Calculated properties

crystal; space group; system; method; result; measured
tetragonal F6 Hf1 Zn1; P42/m; -; HSE06; calculated smallest direct gap 8.60 eV; -
tetragonal Cl4 K2 Mo1; P4/mmm; -; HSE06; calculated smallest direct gap 3.38 eV; -
Se3I2Br2; P-1; -; r2SCAN+rVV10; calculated smallest direct gap 1.75 eV; -
hexagonal Be3 O4 Sr1; P-62c; without spin polarization; PBE; calculated smallest direct gap 4.12 eV; -
monoclinic Br4 Cl2 Li2 Zr1; Cc; -; HSE06; calculated smallest direct gap 4.07 eV; -
tetragonal La1 Li1 O1 Te1; P4/nmm; -; HSE06; calculated smallest direct gap 3.12 eV; -
triclinic F8 Pt1 Xe1; P-1; -; r2SCAN+D4; calculated smallest direct gap 2.12 eV; -
cubic Be1 Co2 O4; Fd-3m; -; r²SCAN; calculated smallest direct gap 1.78 eV; -
hexagonal Ag1 Ba2 Na1 P2; P-6m2; -; r2SCAN+rVV10; calculated smallest direct gap 1.06 eV; -
LuMg2TaO6; R3; -; r²SCAN; calculated smallest direct gap 5.02 eV; -
rhombohedral O6 Se1 Zn3; R3; -; HSE06; calculated smallest direct gap 2.87 eV; -
Sr3BiI3; R-3c; -; HSE06; calculated smallest direct gap 1.07 eV; -
rhombohedral Br3 Cs1 Si1; R3m; -; HSE06; calculated smallest direct gap 1.94 eV; -
orthorhombic Ba1 F1 Se1; Cmce; -; HSE06; calculated smallest direct gap 2.63 eV; -
Li3MnO4; Pmn21; -; r²SCAN; calculated smallest direct gap 1.88 eV; -
RbAgPd2O4; I4/mmm; -; HSE06; calculated smallest direct gap 0.37 eV; -
2H-CsNiF3; -; -; HSE06; calculated smallest direct gap 6.19 eV; -
orthorhombic Mn1 N2 Si1; Pna21; -; HSE06; calculated smallest direct gap 4.35 eV; -
orthorhombic Bi1 Mg1 Tl1; Pnma; -; HSE06; calculated smallest direct gap 0.59 eV; -
monoclinic Ca2 O6 Sn1 Ti1; P21/c; -; r2SCANh; "calculated smallest direct gap 4.78 eV; calculated band gap with SOC 4.66 eV; ρ 4.88 g/cm^3; E_compound − E_competing phases 9 meV/atom"; -
rhombohedral Bi1 Sb1 Te4 Tl2; R-3m; -; HSE06; calculated smallest direct gap 0.52 eV; -
BiRhTe; P213; -; HSE06; calculated smallest direct gap 0.63 eV; -
rhombohedral ordered Hg2Br0.5Cl0.5; R3m; -; HSE06; calculated smallest direct gap 1.79 eV; -
SrHgO2; R-3m; -; HSE06; calculated smallest direct gap 4.23 eV; -
ThOSe; P4/nmm; -; HSE06; calculated smallest direct gap 1.61 eV; band gap = 1.65 eV (single crystal, single-crystal optical absorption)
monoclinic B1 Cs3 P2; C2/c; -; HSE06; calculated smallest direct gap 2.42 eV; -
B1 AlN; -; -; HSE06; "calculated smallest direct gap 7.35 eV; ρ 4.16 g/cm^3; E_compound − E_competing phases 145 meV/atom"; "AlN (F-43m): smallest direct gap = 5.93 eV (film, spectroscopic ellipsometry); AlN (wurtzite, P63mc): density = 3230 kg/m³ (300 K)"
cubic Ba1 F3 Li1; Pm-3m; -; HSE06; "calculated smallest direct gap 8.73 eV; ρ 5.24 g/cm^3"; optical gap = 10.08 eV (single crystal, VUV absorption edge), density = 5.237 g/cm³ (cubic, 293 K, X-ray density)
cubic Ga2 In6 O8 Pt1; Fm-3m; -; HSE06; calculated smallest direct gap 1.66 eV; -
trigonal I6 Na1 Sc2; P3; -; HSE06; calculated smallest direct gap 1.33 eV; -
NaSnP; P63mc; -; HSE06; calculated smallest direct gap 1.72 eV; -
orthorhombic Au1 Cs1 O1; Cmcm; -; HSE06; "calculated smallest direct gap 2.48 eV; calculated band gap with SOC 2.35 eV"; -